DFT results

According to DFT (PBEsol), Fe3PtNi8 (space group Pmmm, no. 47) (biaxial ε∥ = +3%, (100) plane) has a mean atomic volume of 11 A^3/atom. According to DFT (PBEsol), an ultrathin sheet of Bi2InSbS6 (remark: doubtful) has an ionization potential of 5.8 eV. At the DFT (PBEsol) level, hexagonal Li3Sb (space group P63/mmc, no. 194) (pressurized to 1.5 GPa) shows a mean atomic volume of 18 A^3/atom. Measurements on Li3Sb (P63/mmc) at ambient pressure find a volume of 19.88 Å³/atom (diffraction). According to MACE-MPA-0 (machine-learned potential), Mn3HgSeSTe2 (space group P3m1, no. 156) has an E_form of -0.3 eV per atom. According to PET-MAD-S 1.6+D3(BJ) (machine-learned potential), Zn2SeTe (space group R3m, no. 160) has a mean atomic volume of 25 A^3/atom. At the DFT (r2SCAN) level, Ga2PAs (space group Pmn21, no. 31) (biaxial ε∥ = +2%, (001) plane) shows a CBM effective mass of 0.08 m₀. According to MACE-MPA-0 (machine-learned potential), NiMo3 (space group P2/m, no. 10) has a mean atomic volume of 15 A^3/atom. According to rigid-ion Morse (force field), Mg3MnO4 (space group C2/m, no. 12) (+1.5% uniaxial strain parallel to [001]) has an E_strained − E_unstrained of 1.583 meV/atom and an axial stress under uniaxial loading (tensile positive) of 3.406 GPa. According to DFT (PBEsol), In2GaAsSb2 (space group Imm2) (+3.6% biaxial strain in the (010) plane) (remark: without LO-TO splitting) has a highest phonon wavenumber at q = 0 (without LO–TO splitting) of 202 cm-1. According to SevenNet-l3i5 (machine-learned potential), MgScAlO4 (space group R3m, no. 160) (-1.6% uniaxial strain parallel to [11-20]) has an E_strained − E_unstrained of 1.633 meV/atom and an axial stress under uniaxial loading (tensile positive) of -2.992 GPa. At the PET-MAD-S 1.6+D3(BJ) (machine-learned potential) level, Y3In5N8 (space group Cmm2, no. 35) (remark: without LO-TO splitting) shows a highest phonon wavenumber at q = 0 (without LO–TO splitting) of 590 cm-1. At the DFT (PBEsol) level, RbPb2I5 (space group I4/mcm, no. 140) (biaxial ε∥ = +0.75%, (110) plane) shows a mean atomic volume of 38 A^3/atom. According to DFT (LDA), WMoSe3Te (space group P3m1) has a computed energy gap of 0.7 eV. According to PET-OMat-S (machine-learned potential), BaPd2P2 (space group P4/mmm, no. 123) has a mean atomic volume of 21 A^3/atom. According to PET-OMAD-S (machine-learned potential), Ge2STe (space group R-3m) has a mean atomic volume of 22 A^3/atom. At the PBE+U level, LiMnPO4 (space group Pnma, no. 62) shows a net magnetic moment μ of 0.7 μB/atom.